First-principles data

With r²SCAN, we obtain for Sc$_{6}$Fe$_{2}$In in Immm an energy width of the hyperbolic regime of 0.00 eV, a C* (CIE L*C*h) of 3, a lightness L* of 78, an a* (CIE 1976 L*a*b*) of 1, a b* (yellowness/blueness) of 2 and a lowest principal plasma energy of 1.24 eV.

Calculations on CaAlSiO$_{4}$F in C2/c with r²SCAN yield a ΔH$_{f}$ of -3.44 eV per atom. Experimentally, it has a formation enthalpy of -2728 kJ/mol, or -3.534 eV/atom (298.15 K, thermodynamic retrieval using the calorimetric entropy).

Calculations on Li$_{7}$W$_{5}$O$_{16}$ in P1 with HSE06, on the structure from r2SCAN+U+rVV10, of the electrons alone, at long wavelengths yield a refractive index (RI) of 2.094 and a birefringence magnitude of 0.328.

Calculations on Li2MgGeO4 in Pc with HSE06 yield a theoretical minimum vertical gap between the valence and conduction bands of 5.90 eV. Experimentally, Li2MgGeO4 (orthorhombic Pmn2_1, Pmn21) has a band gap of 5.47 eV (powder, 300 K, diffuse reflectance spectroscopy).

With r2SCAN+U+rVV10, we obtain for RhBr3 in Pnma a crystal density of 5.20 g/cm³ and a decomposition energy (negative if stable) of 55 meV per atom. Experiment gives RhBr3 (monoclinic, C2/m) a density of 5.56 g/cm³.

With r2SCAN+rVV10, we obtain for BaSb2O(BO3)2 in P63/m a magnetic moment of 0.00 Bohr magnetons per atom.

Calculations on Y$_{5}$Ge$_{2}$Sb$_{2}$ in Cmce with r²SCAN yield a V/N of 26.6 A^3/atom.

Calculations on Sc$_{2}$MgO in P6$_{3}$/mmc with r2SCAN+rVV10 yield a ΔH$_{f}$ of -1.60 eV per atom.